Simulation summary

Calculations on the (001) facet of NbInSi in No. 129 with r2SCAN meta-GGA yield a surface energy of 0.5 J/m^2.
With r2SCAN meta-GGA, we obtain for Zr2Mn3Al9 in No. 63 a highest magnetic moment on any atom of 2.92 μ_B, a magnetic polarization J of 0.00 T, a magnitude of the spin polarization at the Fermi level of 0.00 % and a ferromagnetic stabilization energy relative to the lowest competing magnetic order of -70 meV per magnetic atom.
With r²SCAN+D4, we obtain for Ta2Sb3S4 in No. 2 a modulus of elasticity in shear of 21 GPa and an E of 52 GPa.
Calculations on FeCoSi2 in No. 4 with HSE06 hybrid DFT yield a theoretical electronic band gap of 0.0 eV.
With r²SCAN+U, we obtain for LiGeVO4 in Imma (element: O, face: (0 0 1)) a surface oxygen vacancy formation energy of 3.27 eV.
With HSE06 hybrid DFT, we obtain for Al8P2S9 in No. 5 a formation enthalpy of -1.1 eV atom⁻¹.
With r2SCAN meta-GGA, we obtain for Fe6Al7 in No. 166 a formation enthalpy of -0.2 eV atom⁻¹.
Calculations on SrBi2O4 in No. 15 with r²SCAN+U yield a theoretical electronic band gap of 3.2 eV.
Calculations on Rb2SrTaO3N in Pc with r²SCAN+U ΔSCF, scaled to measurement yield an estimated energy of the first Ce³⁺ 4f–5d absorption band of 2.15 eV.
Calculations on an interstitial H atom in MgBe12C5N2 in No. 166 with r²SCAN+rVV10, against HSE06's band edges yield a donor ionization energy ΔED from the conduction band edge of 0.83 eV, a defect acceptor level above the valence band edge of 1.25 eV, a depth of the defect's deepest level from the nearer band edge of 0.83 eV and an E_f(H_i⁺, EF = E_VBM) of 2.11 eV.
Calculations on CaMg4O5 in No. 12 with r2SCAN meta-GGA yield a modulus of elasticity in shear of 110 GPa and an E of 265 GPa.
Calculations on Hf4PtC3 in No. 194 with r2SCAN meta-GGA yield a formation enthalpy of -1.1 eV atom⁻¹.
With r2SCAN meta-GGA, we obtain for Zr2B2C in No. 166 a bulk modulus of 233 GPa.
Calculations on ZnSiF6 in R-3 with r2SCAN meta-GGA yield a magnetic moment per atom of 0.0 Bohr magnetons per atom.
With r²SCAN+rVV10, we obtain for the (010) facet of Al7Sb2Te8 in No. 5 a surface energy of 0.3 J/m^2.
Calculations on the (011) surface of YNiGe in Imm2 with RPBE yield an adsorption energy of atomic carbon at the GGA-RPBE level of 1.94 eV.
In experiments on TiOF (rutile, P42/mnm), the density is 4.22 g/cm³ (X-ray density, X-ray cell). With r²SCAN+rVV10, we obtain for titanium(III) oxyfluoride in No. 123 a mass per unit volume of 4.32 g/cm³, an E_coh of 6.31 eV atom⁻¹ and an electronic DOS g(EF) of 0.381 per eV per atom.
Calculations on the (21-31) facet of Lu2OsAl3 in No. 166 with r2SCAN meta-GGA yield a surface energy of 1.6 J/m^2.
With r2SCAN meta-GGA, we obtain for Zn19Hf20N40 in Cm a bulk modulus of 190 GPa.
When TiO2 (rutile, P42/mnm) is measured, the mean surface energy is 2.2 J/m² (surface enthalpy). Calculations on the (100) facet of titanium(IV) oxide in No. 221 with r²SCAN+rVV10 yield a surface energy of 0.9 J/m^2.
With DD-r²SCANH with spin-orbit coupling, we obtain for Ba3Ge2Si2Te in No. 8 a DD-r2SCANH minimum direct gap minus fundamental gap of 0.00 eV.
Experiment gives Ti2N (P42/mnm) a formation enthalpy of -397.4 kJ/mol (handbook value quoted as experimental). Calculations on epsilon-dititanium nitride in No. 136 with r2SCAN meta-GGA yield a formation enthalpy of -1.5 eV atom⁻¹.
With RPBE, we obtain for Hf4N5 in I4/m (remark: −2.16 eV on another face) an adsorption energy of atomic chlorine at the GGA-RPBE level of -1.77 eV.
Calculations on Ni3GeSe2 in P63/mmc with r2SCAN meta-GGA yield a volume per atom of 17 Å3/atom.